With DFT-PBEsol, we obtain for Zn2Hg3Se2Te3 [#160] (remark: without LO-TO splitting) a highest phonon wavenumber at q = 0 (without LO–TO splitting) of 212 cm^-1.

With PBEsol+SOC, we obtain for InCu2Co [#123] (at the lattice parameters of PdCu2In) a magnetization M of 0.16 μB per atom.

Calculations on TaZrSe2Te2 [#156] with r²SCAN+rVV10 yield a crystallographic density D_x of 7.213 g/cc, a nearest-neighbor distance averaged over all atoms of 2.711 Å, a unit-cell edge length a of 3.732 Å, a lattice constant c of 13.08 Å and a ⟨d⟩ from the Ta site to its 6 NNs of 2.718 Å.

Calculations on W3Ti3Ge2Si [#189] with DFT-PBEsol yield an E_form of -0.44 eV atom⁻¹.

With r²SCAN+D3(BJ)-ATM, we obtain for Mg2Ba2SeS3 [#25] (under uniaxial strain of +2% in the [001] direction) a static dielectric constant κ of 12.7.

Experimentally, unstrained Ag0.5Ga0.5Ge0.5Se2 (alloy, I-42d) has a band gap of 1.86 eV. With GW (G0W0@HSE06), we obtain for GaAgGeSe4 [#82] (under uniaxial strain of -1.2% in the [100] direction) a theoretical E_g^dir of 2.519 eV.

With DFT-HSE06, we obtain for IrRbSe2 [#160] a theoretical E_g^dir of 2.125 eV.

Calculations on ScGaLi2O4 [#10] with vdW-DF3-opt1 yield a volume per atom of 9.4 A^3/atom.

Calculations on AlS [#194] (at 1.5 gigapascals) with rVV10 (remark: without LO-TO splitting) yield a highest phonon wavenumber at q = 0 (without LO–TO splitting) of 490 cm^-1.

Calculations on MgAu2Hf [#123] with r²SCAN+SOC yield a DOS near E_F (about ±0.2 eV) of 0.647 states/eV per atom and an avg. Fermi velocity v_F of 5.143 10⁵ m/s.

Calculations on TlPS2Se2 [#5] with AFQMC yield a cohesive energy per atom of 3.027 eV atom⁻¹.

With PBEsol+SOC, we obtain for Pt3Mo [#139] a DOS near E_F (about ±0.2 eV) of 0.799 states/eV per atom.

Calculations on Pb2PtCaO6 [#65] with DFT-r2SCAN yield a maximum first-shell Pt–neighbour separation r_max of 1.990 Å.

Calculations on Si3GeS4Se4 [#44] with rVV10 yield an electron effective mass of 0.27 m0.

With DFT-r2SCAN, we obtain for InGa3Al4Sb8 [R3m] a theoretical E_g^dir of 0.497 eV.

With rVV10, we obtain for Bi2BaO4 [#12] (remark: without LO-TO splitting) a highest phonon wavenumber at q = 0 (without LO–TO splitting) of 614 cm^-1.

Calculations on LuTa2Ru3 [P4/mmm] with LAK yield a theoretical bandgap of 0.00 eV.

Calculations on RhIrBaO6 [#149] with HISS (remark: doubtful) yield a theoretical bandgap of 0.83 eV.

Calculations on tetragonal Fe2B [#140] with PBEsol+DMFT yield a highest long-lived on-site d-electron moment in the paramagnetic (PM) phase of 1.050 μB, a maximum short-time (τ = 0) d-shell moment of 2.020 μB and a quasiparticle mass enhancement of 2.426.

With OFR2, we obtain for Ni2YB2 [#15] a DOS near E_F (about ±0.2 eV) of 0.452 states/eV per atom.

With EAM (force field), we obtain for Zr2AgAl [P4/mmm] (+1.5% uniaxial strain along [110], other dimensions held) (remark: without LO-TO splitting) a highest phonon wavenumber at q = 0 (without LO–TO splitting) of 226 cm^-1.

With DFT-PBEsol, we obtain for AgTi [#51] a DOS near E_F (about ±0.2 eV) of 1.161 states/eV per atom, an avg. Fermi velocity v_F of 3.016 10⁵ m/s, a spin polarization near the Fermi level of -5.64 % and a largest on-site spin moment of 0.259 μB.

With WC, we obtain for ordered Cd0.5Zn0.5Se [#122] (remark: doubtful: it includes the strain energy of another functional's geometry) an E_form of -0.60 eV atom⁻¹.

With AM05, we obtain for GaY3 [#221] a volume per atom of 25.5 A^3/atom.